{"formula": "AuInSe2", "sg": "R3m", "case": "sheet, 1 layer", "xc": "PBE+D3(BJ)", "remark": "doubtful: the gap is so narrow that the bands may be crossed or inverted", "calculated E_g (direct) [eV]": 0.100}
{"formula": "orthorhombic CoWP (cobalt tungsten phosphide)", "sg": "Pnma, No. 62", "case": "(001) face, 6.7 Å thick film", "xc": "GGA-PBEsol", "work function φ [eV]": 4.3}
{"formula": "TaMoS4", "case": "sheet", "xc": "GGA-PBE", "density of states within about 0.4 eV of the Fermi energy [states/eV per atom]": 0.424}
{"formula": "SbSBr", "sg": "Pnma", "case": "Pb substituting for Sb, 12.5% Pb", "xc": "PBE+D3(BJ)", "length of lattice vector a [Å]": 8.264, "lattice constant b [Å]": 3.935, "c [Å]": 9.679, "mean distance between the dopant and its 5 nearest neighbours [Å]": 2.941, "volumetric strain based on volume per atom [%]": 0.663}
{"formula": "cubic PdSe2 (palladium diselenide)", "sg": "Pa-3, No. 205", "case": "(001) face, 9.4 Å thick film", "xc": "r²SCAN", "density of states within about 0.2 eV of the Fermi energy [states/eV per atom]": 0.390}
{"formula": "HfNI (hafnium nitride iodide)", "case": "neutral N vacancy in a sheet, in-plane strain ε_xx = ε_yy = -2%, 24 atoms per cell, elemental reference states", "xc": "revPBE", "remark": "doubtful: it includes the strain energy of another functional's geometry", "formation energy E_f [eV]": 3.5}
{"formula": "monoclinic Al4GeO8", "sg": "C2/m, No. 12", "case": "(001) face, 7.6 Å thick film", "xc": "PBE0@PBE", "calculated E_g (direct) [eV]": 4.406}
{"formula": "C54 TiSi2", "sg": "Fddd", "case": "(001) surface, 6.3 Å film", "xc": "PW91", "density of states within about 0.2 eV of the Fermi energy [states/eV per atom]": 0.863}
{"formula": "M'-YTaO4", "sg": "P2/c", "case": "neutral Y vacancy, 24-atom cell, from the pure elements", "xc": "PET-OMat-S (machine-learned potential)", "formation energy E_f [eV]": 14.1}
{"formula": "TiMoN2", "sg": "Pmm2", "xc": "r²SCAN", "density of states within about 0.4 eV of the Fermi energy [states/eV per atom]": 0.113}
{"formula": "trigonal Ge2SbGaTe5", "sg": "P3m1, No. 156", "xc": "DFT-LDA", "remark": "doubtful: it includes the strain energy of another functional's geometry", "formation enthalpy [eV atom⁻¹]": -0.1}
{"formula": "LaB4C2", "sg": "P4/mmm", "case": "neutral B-on-C antisite, 28-atom cell, from the pure elements", "xc": "DFT-LDA", "formation energy E_f [eV]": -2.3}
{"formula": "monoclinic Ti2MoIrSi4 (titanium molybdenum iridium silicide)", "sg": "Pm, No. 6", "case": "neutral antisite Ir on the Mo sublattice, supercell size: 32 atoms", "xc": "GGA-PBE", "mean outward relaxation of the nearest neighbours around the defect [Å]": -0.054, "maximum host-atom displacement Δr_max [Å]": 0.195}
{"formula": "tetragonal Zn2Li2AsP", "sg": "P-4m2, No. 115", "xc": "GGA-PBEsol", "atomic volume [Å^3/atom]": 16}
{"formula": "zinc-blende gallium(III) antimonide", "case": "(110) face, 11.0 Å thick film", "experiment": "ionisation energy = 4.91 eV ((110) face)", "xc": "GGA-PBE", "IP [eV]": 4.5}
{"formula": "rhombohedral AlCl3 (aluminum trichloride)", "sg": "R-3c, No. 167", "case": "neutral interstitial Al, supercell size: 32 atoms", "xc": "SCAN", "remark": "doubtful", "net μ_spin per cell [μB]": 0.481, "maximum site-projected spin moment [μB]": 0.078}